1. HfZr3CN3 (space group #221): DFT-LDA V/N 11.6 Å^3/atom
2. Hf2GeS4Se2 (space group #8), -0.5% uniaxial strain along [010]: HSE06+D3(BJ) V/N 22.0 Å^3/atom
3. TaRu3Al2 (space group #123): PET-MAD-S 1.6 (machine-learned potential) V/N 14.2 Å^3/atom
4. wurtz-stannite Ag2CdSiS4, +2.4% biaxial strain in the (010) plane: MACE-MPA-0+D3(BJ) (machine-learned potential) V/N 22.3 Å^3/atom
5. ScInY2N4 (space group C2/m): AM05 V/N 13.1 Å^3/atom
6. Ba4BiTeSBr (space group #119): rVV10 V/N 40.6 Å^3/atom
7. ZnIn3SbTe4 (space group #1): DFT-LDA V/N 32.6 Å^3/atom
8. Sc2InGaN4 (space group #160), +1.6% uniaxial strain along [0001]: r2SCAN meta-GGA V/N 11.4 Å^3/atom
9. LuCoH6 (space group #166): SevenNet-l3i5 (machine-learned potential) V/N 7.0 Å^3/atom
10. B2 CoHf: PET-OMat-S (machine-learned potential) V/N 15.7 Å^3/atom [lab value: volume = 15.84 Å³/atom (diffraction)]
11. CaSnSe2 (space group C2/m): DFT (PBEsol) V/N 25.9 Å^3/atom
12. Cs2MgI4 (space group #139): r2SCAN+D3(BJ) V/N 45.6 Å^3/atom